Simulation summary

We ran DFT (PBEsol) on the (100) Sc3CoC4 surface (space group #71) (d_slab = 8.5 Å) and found that its mean nearest-neighbour distance is 1.828 Å, its film thickness t from the outermost nuclear positions is 6.733 Å and its shortest interatomic distance d_min is 1.350 Å.
We ran vdW-DF-cx on TaNbC2 (space group #166) (remark: doubtful: it includes the strain energy of another functional's geometry) and found that its formation energy is -0.7 eV per atom.
We ran PET-OMat-S+D3(BJ) (machine-learned potential) on Se on the P site (site 1 of 4) in In4GaP4As (space group #8) (substitution level 1/12) and found that its energy of substitution is -0.4 eV.
As measured, SiC (R3m) has a volume of 10.33 Å³/atom (diffraction). We ran DFT (PBEsol) on 4H-SiC (space group P63mc) and found that its atomic volume is 10 Å³/atom.
We ran PBE+D3(BJ) on a two-dimensional structure of Ta2PdSe6 (space group #12) (2L) and found that its mean nearest-neighbour distance is 2.535 Å, its thickness d from the bottommost to the topmost atom is 9.998 Å and its average interlayer spacing is 6.085 Å.
When the (110) β-Y2Si2O7 surface (d_slab = 10.8 Å) is calculated with DFT (PBE), the electron affinity χ is 2.1 eV.
When HfZrMo2S8 (space group Pm) is calculated with r2SCAN+D3(BJ), the enthalpy of mixing ΔH_mix from the R3m end members ZrMoS4 and HfMoS4 is 0.106 meV/atom.
When the (110) Fe2PtPd surface (space group #47) (d_slab = 4.3 Å) is calculated with DFT (PBEsol), the magnetic moment per atom is 1.8 μB/atom.
We ran MACE-MPA-0 (machine-learned potential) on a neutral missing Si atom (next to 3 Ge and 1 Si) in SnGe2Si2 (space group #8) (30-atom supercell, elemental reference states) and found that its formation energy E_f is 1.2 eV.
When the (001) CaBi2 surface (space group #63) (d_slab = 4.5 Å) is calculated with PET-MAD-S 1.6 (machine-learned potential), the surface energy is 0.5 J/m².
We ran rev-vdW-DF2 on SnGeC2 (space group #11) and found that its N(E) within ~0.4 eV of E_F is 0.075 states/eV per atom.
When a two-dimensional structure of HfSSe (space group #12) (5L) is calculated with DFT-LDA, the electron affinity χ is 5.4 eV.